DFT results

BaMn2PuO6 (space group P4/mmm) by r2SCAN+U => calculated bandgap energy 0.00 eV
ordered Sr0.5Ca0.5AuSi (space group #164) by DFT-r2SCAN => bulk modulus B 71 GPa
Ca3Fe2O5Br2 (space group #139), bands: r2scan by DFT-r2SCAN => bandwidth W of the frontier d states 5.52 eV, largest transfer integral within the frontier d-band manifold 0.686 eV, frontier d-level spread 2.59 eV
LiCoAlH5 (space group #44), no spin by DFT-r2SCAN => V/N 6.8 Å³ per atom
RbNiO2 (space group #12) by r2SCAN+rVV10 => V/N 18.8 Å³ per atom
Rb3Mn2F7 (space group #139) by r2SCAN+U => enthalpy of formation -3.02 eV atom⁻¹
MgCrF6 (space group R-3) by r2SCAN+U => bulk modulus B 28 GPa
Ca2Fe3O8 (space group #2) by DFT-r2SCAN => enthalpy of formation -2.08 eV atom⁻¹
Li2TcBr6 (space group #162) by r2SCAN+rVV10 => total magnetic moment per atom 0.00 μ_B/atom
PbBrCl (space group #189) by GLLB-SC => calculated difference between the direct and fundamental band gaps (GLLB-SC) 0.00 eV
SrAu (space group #221) by DFT-PBE => V/N 28.4 Å³ per atom [lab value: SrAu (P21/m): volume 29.10 Å³/atom (diffraction)]
CsGa4As3Se2 (space group #115) by DD-r2SCANH with spin-orbit coupling => excess of the smallest direct bandgap over the fundamental bandgap at the DD-r2SCANH level 0.00 eV
SmRu3B2 (space group #191) by DFT-PBE (remark: 4f moments left out) => total magnetic moment per atom 0.00 μ_B/atom
Cr2S15 (space group R3) by DFT-PBE => enthalpy of formation -0.17 eV atom⁻¹
AgAsS2 (space group Cm) by DFT-PBE => total magnetic moment per atom 0.00 μ_B/atom
W9B4P4 (space group P-4m2) by DFT-r2SCAN => enthalpy of formation -0.29 eV atom⁻¹